First-principles data

1. ordered TiSi0.5Ge0.5 in Pmmm, no. 47: DFT-PBEsol volume per atom 14.9 A^3/atom
2. demicheleite-(Cl) (BiSCl) in Pnma, -0.5% biaxial strain in the (001) plane: DFT-r2SCAN orientationally averaged effective hole mass (harmonic average) 0.794 m₀
3. NbO (niobium monoxide) in Pm-3m, no. 221, +2% biaxial strain in the (001) plane, other dimensions held: DFT-r2SCAN calculated band gap 0.00 eV [expt.: unstrained NbO (Pm-3m): band gap 0 eV (a metal, no gap)]
4. BaCaTi2O6 in P4/mmm, +0.75% biaxial strain in the (001) plane: DFT-PBEsol m_e* 0.55 m₀
5. Y2GeSiO7 in Cm, no. 8: MACE-MPA-0 (machine-learned potential) isotropic shear modulus μ (Hill approximation) 50.30 GPa, E_Hill 133.3 GPa, Poisson's ratio (Hill) 0.325, longitudinal sound velocity v_l (polycrystalline) 6.781 km s⁻¹, aggregate shear-wave velocity V_S 3.453 km s⁻¹, Θ_D (elastic) 478.3 K
6. SnTi3S8 in P-4, no. 81, on the lattice of SnTi3Se8: r2SCANh calculated direct gap E_g,dir 2.456 eV
7. Ni2RuCuAl2 in P-4m2, no. 115, at 10 GPa: SevenNet-l3i5 (machine-learned potential) volume per atom 14.3 A^3/atom
8. MgHgV3O8 in P63mc, no. 186: PBE+U a-axis length 5.986 Å, c-axis lattice parameter 10.23 Å
9. SiGe in R-3m, +2% uniaxial strain along [11-20]: Tersoff (force field) lowest q = 0 optical phonon frequency ν_opt (minus sign if imaginary) 122.8 cm^-1
10. Al4N3P in Pm: HSE06@PBE calculated direct gap E_g,dir 1.380 eV
11. half-Heusler ScAuSn: DFT-PBE (remark: without LO-TO splitting) ω_max(Γ) 194 cm^-1
12. InAgF2Cl2 in P4mm, at 2 GPa: PBE+D3(BJ) volume change -6.281 %
13. ordered SrGa1.5Al2.5 in P2, no. 3, -2.4% uniaxial strain along [001]: PBE+D3(BJ) D(E) averaged from about 0.2 eV below to about 0.2 eV above E_F 0.224 states/eV per atom
14. ordered Zr0.5Ti0.5Cu in Pmma, no. 51: DFT-PBEsol calculated band gap 0.00 eV
15. ordered CaS0.5Se0.5 in P-6m2, no. 187: DFT-PBE volume per atom 30.4 A^3/atom
16. Pt8GeSi7 in Pm: SCAN calculated band gap 0.00 eV